{"compound": "AgAlO2", "space_group": "Pna21", "system": "+3.6% shear strain between [001] and [010]", "method": "optB88-vdW", "calculated band-gap energy [eV]": 0.9, "measured": "AgAlO2 (Pna21): optical gap 2.95 eV (at an unstated temperature, on a powder)"}
{"compound": "ZrSn", "space_group": "Cmcm", "method": "hybrid DFT (HSE06)", "calculated band-gap energy [eV]": 0.0}
{"compound": "hexagonal Ti₂PtNiAl₂", "space_group": "P6̄m2", "method": "HSE03", "calculated band-gap energy [eV]": 0.0}
{"compound": "monoclinic RbK₂TlI₄", "space_group": "P2/m", "method": "DD-RSH-CAM", "calculated band-gap energy [eV]": 5.5}
{"compound": "hexagonal Cr₂AlB", "space_group": "P6₃/mmc", "system": "+1.6% strain applied along the [112̄0] axis", "method": "HLE17", "calculated band-gap energy [eV]": 0.0}
{"compound": "epsilon-InSe", "space_group": "P-6m2", "system": "+0.5% uniaxial strain along [11-20]", "method": "HSE06+D3", "calculated band-gap energy [eV]": 1.2, "measured": "unstrained InSe (P-6m2): band gap 1.31 eV (4 K, near-band-edge photoluminescence peak)"}
{"compound": "hexagonal LaPtZn", "space_group": "P6₃/mmc", "method": "PBEsol+SOC", "calculated band-gap energy [eV]": 0.0}
{"compound": "orthorhombic CaNiGa₂", "space_group": "Cmcm", "method": "r²SCAN+rVV10", "calculated band-gap energy [eV]": 0.0}